Simulation summary

crystal & space group & case & method & remark & result & experiment \\
\hline
Zr3N2 & R-3c, rhombohedral & (10-10) face & r2SCAN & - & E_surf 2.29 J/m² & - \\
TaFeGe & Pnma & (210) surface & r2SCAN & - & E_surf 1.75 J/m² & - \\
VIn3O6 & R3, rhombohedral & - & r2SCAN+U & - & maximum on-site magnetic moment 1.56 μB; saturation magnetization 0.00 T; magnetic energy difference ΔE = E_other − EFM (lowest-energy other order) -2 meV per magnetic atom & - \\
PbHgNa2 & Cmcm, orthorhombic & (021) face & r2SCAN+rVV10 & - & work function 3.66 eV & - \\
MnBr2 & P-3m1 & - & r2SCAN+U+rVV10 & - & E_f -1.26 eV/atom & formation enthalpy -387.4 kJ/mol, or -1.338 eV/atom (single crystal, 298 K) \\
RhSnS & P21/c & - & HSE06 & - & calculated direct band gap 0.90 eV & - \\
Ba3Ga2Sb4 & Pnma & - & HSEsol & - & calculated energy gap 0.37 eV & - \\
MoN & P63/mmc & (10-10) surface & r2SCAN & - & E_surf 2.22 J/m² & - \\
GaSiO3 & P-31m & - & r2SCAN & - & κL along the highest-κ direction at 600 K (r2SCAN, BTE) 19.52 W/m·K & - \\
AlTe & P63/mmc, hexagonal & - & Boltzmann equation in r2SCAN+rVV10 & - & r2SCAN BTE coherent share of κ_lat at 300 K 0.00 %; lattice thermal conductivity anisotropy ratio κ_max/κ_min at 300 K (BTE, r2SCAN) 13.74; r2SCAN BTE phonon thermal conductivity κph in the direction of poorest heat conduction at 300 K 1.75 W/m·K; r2SCAN BTE mode-averaged phonon linewidth normalized by frequency at 300 K 0.50 %; isotropic average of the lattice thermal conductivity tensor at 300 K (Boltzmann transport, r2SCAN meta-GGA) 16.65 W/m·K & - \\
Hg2AgBSe4 & I-4, tetragonal & (103) face & r2SCAN & - & E_surf 0.24 J/m² & - \\
InMg2CuSe4 & Pmn21, orthorhombic & - & HSE06 & - & E_f -0.99 eV/atom & - \\
GaCd2CuTe4 & I-42m, tetragonal & - & DD-r2SCANH with spin-orbit coupling & - & calculated energy gap 1.10 eV & - \\
Chevrel-phase Mo3Te4 & - & - & r2SCAN & - & E_f -0.31 eV/atom & - \\
WTlSbO6 & Ima2, orthorhombic & (121) face & r2SCAN+rVV10 & perhaps lowered by a distortion & E_surf 1.14 J/m² & - \\
Ta6S & P-1, triclinic & - & r2SCAN & - & mean interband contribution to Im ε between 800 and 2500 nm 43.6; average C_abs/V of a small sphere in water (λ = 700–1350 nm) 3.7 μm² per μm³; average C_abs/V of a small sphere in water (λ = 400–700 nm) 11.0 μm² per μm³ & - \\
Ru2Ge3 & Pbcn, orthorhombic & - & Boltzmann equation in r2SCAN & - & r2SCAN BTE coherent share of κ_lat at 300 K 20.57 %; lattice thermal conductivity anisotropy ratio κ_max/κ_min at 300 K (BTE, r2SCAN) 1.37; r2SCAN BTE phonon thermal conductivity κph in the direction of poorest heat conduction at 300 K 2.33 W/m·K; r2SCAN BTE mode-averaged phonon linewidth normalized by frequency at 300 K 1.56 %; isotropic average of the lattice thermal conductivity tensor at 300 K (Boltzmann transport, r2SCAN meta-GGA) 2.69 W/m·K; average lattice thermal conductivity at 300 K for a grain size of 50 nm (r2SCAN) 1.8 W/m·K & - \\
VO2 & C2, monoclinic & - & r2SCAN+U & - & V/N 11.4 Å³ per atom & VO2 (P21/c): volume 9.84 Å³/atom (diffraction) \\
Co4Nb9Ge & I4/mcm, tetragonal & - & r2SCAN, quasi-harmonic to first order & - & r2SCAN-calculated average linear thermal expansivity at T = 300 K 7.6 ppm/°C; linear thermal expansivity α averaged from 300 K to 1000 K using the r2SCAN meta-GGA 8.0 ppm/°C; average Grüneisen parameter at 300 K (r2SCAN) 1.61; r2SCAN thermal pressure coefficient at 300 K 4.10 MPa/K & - \\
In4SrLi & Immm, orthorhombic & - & r2SCAN & - & spin polarization of the current (negative for minority spin) 0.00 %; minimum plasma energy ħω_p over all directions 4.07 eV; largest plasma energy ħω_p along any direction 4.27 eV; resistivity scaling figure of merit ρ0 × λ 25.2 10⁻¹⁶ Ω m²; (ρλ)_min (best transport axis) 22.7 10⁻¹⁶ Ω m²; resistivity × electron MFP, worst axis 27.0 10⁻¹⁶ Ω m² & - \\
Ba3SeO6 & R-3, rhombohedral & - & HSEsol, of the electrons alone, at long wavelengths & - & double refraction 0.010; real part of the refractive index 1.950 & - \\
LiGdMo2O8 & P2/c & - & r2SCAN+U & without LO-TO splitting & highest optical phonon frequency at Γ 931 cm^-1 & - \\
In2CuPSe2 & I-4m2, tetragonal & - & r2SCAN+rVV10 & - & shear modulus G 26 GPa; elastic modulus (E) 69 GPa & - \\
Mg2CdWO6 & P21 & - & HSE06 & - & calculated energy gap 4.40 eV & - \\
ZnTe & F-43m & temperature: 300 & Boltzmann equation in PET-MAD, on a structure that the potential relaxed and DFT didn't & - & average phonon thermal conductivity at 300 K from Boltzmann transport with an ML potential 28.24 W/m·K; largest principal value of the lattice thermal conductivity tensor at 300 K (machine learning interatomic potential, phonon BTE) 28.24 W/m·K; MLIP-BTE phonon thermal conductivity at 300 K, minimised over all directions 28.24 W/m·K; anisotropy factor κ_lat(max)/κ_lat(min) at T = 300 K from the BTE with MLIP force constants 1.00; average isotopically pure lattice thermal conductivity at 300 K (BTE, machine-learning potential) 29.60 W/m·K; average phonon linewidth as a percentage of frequency at 300 K from a BTE calculation with a machine learning potential (MLP) 0.95 % & thermal conductivity 18 W/(m K) (300 K) \\
Li3SbSe4 & Pmn21 & - & r2SCANh & - & calculated direct band gap 2.65 eV; calculated Eg (with SOC) 2.40 eV; density 3.75 g/cm3; decomposition energy ΔEd (compound minus competing phases) -15 meV per atom & - \\
V4SnO12 & C2, monoclinic & - & r2SCAN & - & shear modulus G 23 GPa; elastic modulus (E) 59 GPa & - \\
CsAuF4 & Immm & (101) surface & r2SCAN & - & E_surf 0.20 J/m² & - \\
HfMnSi & Pnma & - & r2SCAN & - & E_f -0.73 eV/atom & - \\
Ga4CdAs4S & R3m, rhombohedral & - & Boltzmann equation in r2SCAN+rVV10 & - & r2SCAN BTE coherent share of κ_lat at 300 K 0.75 %; lattice thermal conductivity anisotropy ratio κ_max/κ_min at 300 K (BTE, r2SCAN) 2.04; smallest principal value of the lattice thermal conductivity tensor at 300 K from r²SCAN with van der Waals interactions 9.05 W/m·K; r2SCAN BTE mode-averaged phonon linewidth normalized by frequency at 300 K 0.73 %; isotropic average of the lattice thermal conductivity tensor at 300 K (Boltzmann transport, r2SCAN meta-GGA) 15.32 W/m·K & - \\
InSmS3 & Pnma, orthorhombic & temperature: 300 & Boltzmann equation in the hybrid HSE06 & - & orientation-averaged phonon thermal conductivity at 300 K calculated with the HSE06 hybrid functional 1.05 W/m·K; smallest principal value of the HSE06 BTE lattice thermal conductivity tensor at 300 K 0.89 W/m·K; anisotropy factor κ_lat(max)/κ_lat(min) at T = 300 K from the BTE with the HSE06 hybrid functional 1.47; HSE06 mean relative line width of the phonon modes at 300 K from the Peierls-Boltzmann equation 4.73 %; HSE06 BTE fraction of phonon thermal conductivity arising from intermode tunneling at 300 K 28.32 % & - \\
A15 Mo3Ge & - & - & r2SCAN & - & ωp,mid/ωp,max (principal values) 1; solar absorptance αs (flat surface) 38 %; visible light transmission (VLT) at 200 nm film thickness 0.00 %; localized surface plasmon resonance quality factor −ε1/ε2 at 555 nm 0.00; optical reflectivity at a wavelength of 555 nm 58 %; difference in reflectivity between polarization directions at a wavelength of 555 nm 0 points & - \\